Calculated properties

## GaPSe4 [C2/c]
r2SCAN+rVV10 results
band gap pressure coefficient: -211 meV/GPa
theoretical slope of Eg versus the natural logarithm of volume: 2.61 eV
theoretical direct-gap volume deformation potential aV: 1.31 eV
modulus of hydrostatic compression: 12.3 GPa

## monoclinic IrWTe4 [Cm]
r2SCAN+rVV10 results
band gap pressure coefficient: -186 meV/GPa
theoretical slope of Eg versus the natural logarithm of volume: 5.88 eV
theoretical direct-gap volume deformation potential aV: 5.74 eV
volume scaling exponent of the magnetic moment: 0.49
modulus of hydrostatic compression: 31.5 GPa

## monoclinic CaBiGaO5 [C2/c]
DFT-r2SCAN results
band gap pressure coefficient: 65.7 meV/GPa
theoretical slope of Eg versus the natural logarithm of volume: -5.89 eV
theoretical direct-gap volume deformation potential aV: -5.89 eV
modulus of hydrostatic compression: 89.7 GPa

## orthorhombic SrY2S4 [Pnma]
DFT-r2SCAN results
band gap pressure coefficient: -47.6 meV/GPa
theoretical slope of Eg versus the natural logarithm of volume: 2.97 eV
theoretical direct-gap volume deformation potential aV: 2.97 eV
modulus of hydrostatic compression: 62.3 GPa

## orthorhombic BiVO4 [Pnna]
DFT-r2SCAN results
band gap pressure coefficient: -34.2 meV/GPa
theoretical slope of Eg versus the natural logarithm of volume: 2.39 eV
theoretical direct-gap volume deformation potential aV: 2.65 eV
modulus of hydrostatic compression: 69.9 GPa
lab value: BiVO4 (C2/c): bulk modulus 150 GPa

## tetragonal TaBO4 [I4_1/amd]
DFT-r2SCAN results
band gap pressure coefficient: 21.8 meV/GPa
theoretical slope of Eg versus the natural logarithm of volume: -6.45 eV
theoretical direct-gap volume deformation potential aV: -6.39 eV
modulus of hydrostatic compression: 295 GPa

## RbNd2CuS4 [Cmcm]
DFT-r2SCAN results
remark: 4f levels left out
band gap pressure coefficient: -42.9 meV/GPa
theoretical slope of Eg versus the natural logarithm of volume: 2.27 eV
theoretical direct-gap volume deformation potential aV: 1.85 eV
modulus of hydrostatic compression: 52.8 GPa

## tetragonal SrCaO2 [P4/mmm]
DFT-r2SCAN results
band gap pressure coefficient: -7.0 meV/GPa
theoretical slope of Eg versus the natural logarithm of volume: 0.72 eV
theoretical direct-gap volume deformation potential aV: 0.72 eV
modulus of hydrostatic compression: 103 GPa

## trigonal BaMg2FeH8 [P-3m1]
DFT-r2SCAN results
band gap pressure coefficient: 17.5 meV/GPa
theoretical slope of Eg versus the natural logarithm of volume: -0.97 eV
theoretical direct-gap volume deformation potential aV: -1.34 eV
modulus of hydrostatic compression: 55.2 GPa

## orthorhombic Sr2V2O7 [Cmc2_1]
DFT-r2SCAN results
band gap pressure coefficient: 10.0 meV/GPa
theoretical slope of Eg versus the natural logarithm of volume: -0.87 eV
theoretical direct-gap volume deformation potential aV: -2.73 eV
modulus of hydrostatic compression: 86.7 GPa

## skutterudite Co2Ge3S3 [R-3]
DFT-r2SCAN results
band gap pressure coefficient: 1.1 meV/GPa
theoretical slope of Eg versus the natural logarithm of volume: -0.13 eV
modulus of hydrostatic compression: 119 GPa

## triclinic C8H10BrNO [P-1]
r2SCAN+rVV10 results
band gap pressure coefficient: -20.5 meV/GPa
theoretical slope of Eg versus the natural logarithm of volume: 0.32 eV
theoretical direct-gap volume deformation potential aV: 0.30 eV
modulus of hydrostatic compression: 15.8 GPa

## rhombohedral CH2CoO3 [R-3]
r2SCAN+U+rVV10 results
band gap pressure coefficient: -111 meV/GPa
theoretical slope of Eg versus the natural logarithm of volume: 2.57 eV
theoretical direct-gap volume deformation potential aV: 2.58 eV
volume scaling exponent of the magnetic moment: 0.03
modulus of hydrostatic compression: 23.1 GPa

## orthorhombic Zn2Ni11O13 [Immm]
r2SCAN+U results
band gap pressure coefficient: 28.7 meV/GPa
theoretical slope of Eg versus the natural logarithm of volume: -6.02 eV
theoretical direct-gap volume deformation potential aV: -5.94 eV
volume scaling exponent of the magnetic moment: 0.12
modulus of hydrostatic compression: 210 GPa

## proustite Ag3AsS3
DFT-r2SCAN results
band gap pressure coefficient: -86.9 meV/GPa
theoretical slope of Eg versus the natural logarithm of volume: 2.61 eV
theoretical direct-gap volume deformation potential aV: 0.80 eV
modulus of hydrostatic compression: 30.0 GPa
lab value: bulk modulus 36.8 GPa (proustite, single crystal, 298 K, adiabatic)

## CoF2 [Pbcn]
r2SCAN+U results
band gap pressure coefficient: -16.5 meV/GPa
theoretical slope of Eg versus the natural logarithm of volume: 1.72 eV
theoretical direct-gap volume deformation potential aV: 1.38 eV
volume scaling exponent of the magnetic moment: 0.04
modulus of hydrostatic compression: 104 GPa
lab value: CoF2 (P42/mnm): bulk modulus 108.7 GPa